Calculated properties

compound	symmetry	system	functional	remark	result	observed
Ti7Ag3Al4	P4mm	-	MACE-MPA-0 (machine-learned potential)	-	mean atomic volume 16.6 Å3/atom	-
InGa4N5	R3m	-	LDA	-	mean atomic volume 11.9 Å3/atom	-
C1 In2 N1 Ti4	P-3m1, no. 164	-	PBEsol	-	E_f -1.00 eV atom⁻¹	-
wurtzite Si0.5Ge0.5	P63mc, no. 186	-	GFN1-xTB (tight binding)	-	electron band mass 0.26 m0	-
ordered In0.375Ga0.625Te0.375Se0.625	P3m1, no. 156	+1.6% equibiaxial strain in (11-20), other strain components zero	PBE+D3(BJ)	-	E(ε) − E(0) 2.398 meV atom⁻¹; direction-averaged in-plane stress σip (positive for tension) 0.910 GPa	-
Al2 Ba1 O6 Zr1	P4/mmm, no. 123	-	r²SCAN	-	hole effective mass (harmonic mean over directions) 1.823 m0	-
titania (TiO2)	P42/nmc, no. 137	-	PBE	-	mean atomic volume 10.2 Å3/atom	TiO2 (P42/mnm): volume 10.39 Å³/atom (diffraction)
zinc-blende molybdenum mononitride	-	-	rSCAN	-	density of states N(E) averaged over approximately EF ± 0.2 eV 1.070 states/eV per atom; average electron speed at the Fermi level 3.702 10⁵ m/s	-
HfMo2N3	P-3m1	-	PBEsol	-	density of states N(E) averaged over approximately EF ± 0.2 eV 0.492 states/eV per atom	-
In4SiGe3O14	R-3m	-3% uniaxial strain along [1-100]	PET-OMat-S (machine-learned potential)	-	mean atomic volume 10.6 Å3/atom	-
C2 Si1 Zr1	P63mc, no. 186	-	LDA	without LO-TO splitting	highest optical phonon frequency at Γ 835 cm-1	-
BaCaTi2O6	Imm2	-1% biaxial strain in the (100) plane	PBEsol	-	mean atomic volume 12.0 Å3/atom	-